[mTASK] Al6PAs4Sb (P3m1), on the lattice of Ga6PAs4Sb: computed smallest direct gap = 2.086 eV
[HSE06] scheelite-type calcium tungstate, uniaxially strained by +3% along [001]: computed band gap = 5.84 eV
[PET-OMAD-S (machine-learned potential)] orthorhombic TiCoSi (Pnma, orthorhombic) (remark: without LO-TO splitting): highest zone-center phonon = 450 cm⁻¹
[PBEsol] AuCu (I41/amd): volume = 14.3 Å³ per atom; vs lab value: AuCu (P4/mmm): volume 14.39 Å³/atom (diffraction)